DFT results

compound; symmetry; system; experiment; method; remark; result
HfTiGeSiO8; Pm; -; -; revPBE; -; effective mass of electrons 0.95 m0
Sc6AlInN8; Cm, #8; -; -; GGA-PBE; -; reciprocal of the direction-averaged inverse hole effective mass 0.441 m0
indium disilicate (In2Si2O7); C2/m, #12; (110) slab, thickness t = 15.7 Å; -; HSE06@PBE; -; electron affinity 4.7 eV
rhombohedral Sb; R-3m; neutral Sb vacancy, 32-atom cell; -; GGA-PBE; doubtful; density of states N(E) averaged over approximately EF ± 0.4 eV 0.316 states/eV per atom
NbSi2; P3212; neutral Nb vacancy, 27-atom cell; -; GGA-PBE; -; density of states N(E) averaged over approximately EF ± 0.4 eV 0.323 states/eV per atom
BiSbSeTe2; R3m; neutral Bi-on-Sb antisite, under +2.4% of biaxial strain in the (0001) plane, 35-atom cell; -; PBE+D3(BJ); -; "mean outward relaxation of the nearest neighbours around the defect 0.048 Å; largest displacement of a host atom 0.078 Å"
tantalum nitride (TaN); P63/mmc, #194; -; volume 9.89 Å³/atom (diffraction); SevenNet-0 (machine-learned potential); -; V/N 11 Å³ per atom
K3Cl2Br; P-6m2; neutral K vacancy (next to 6 Cl), 24-atom cell; -; PBE0; -; "theoretical largest energy gap near the Fermi level 6.080 eV; theoretical electronic gap between occupied and empty levels 0.000 eV"
Nb3Co3Ni5; Cm, #8; -; -; DFT-LDA; -; net magnetic moment μ 0.0 μB per atom
SnC3Si12; I-4m2; -; -; r²SCAN; -; "density of states N(E) averaged over approximately EF ± 0.4 eV 0.149 states/eV per atom; mixing energy relative to SnSi3 and CSi3 in the P-4m2 structure 141.9 meV/atom"
ε-iron monosilicide; -; -; a = 4.476 Å (FeSi type (B20)); GGA-PBE; -; a 4.448 Å
wurtzite gallium arsenide; P63mc, #186; (10-10) slab, thickness t = 10.5 Å; GaAs (F-43m): ionisation energy 5.56 eV; GGA-PBE; -; E_vac − E_VBM 4.9 eV
HZO (HfZrO4); I41/a, #88; (110) slab, thickness t = 7.2 Å; -; HSE06@PBE; -; theoretical bandgap 5.5 eV
Pt2Cu3; R-3m, #166; (10-11) slab, thickness t = 6.9 Å; -; GGA-PBEsol; -; surface energy σ 2.1 J/m2
Cd5S3SeTe; R3m; -; -; Stillinger-Weber (force field); -; "Hill-averaged shear modulus GH 32.39 GPa; Young's modulus E in the Hill approximation 81.30 GPa; elastic stiffness c11 99.95 GPa; elastic stiffness c12 33.71 GPa; elastic stiffness c13 31.10 GPa; elastic stiffness c33 106.3 GPa"
TiTaRu2; P4/mmm, #123; Ti(Ta)[0] defect, pure-element reservoirs, 32-atom supercell; -; GGA-PBEsol; -; formation energy E_f -1.0 eV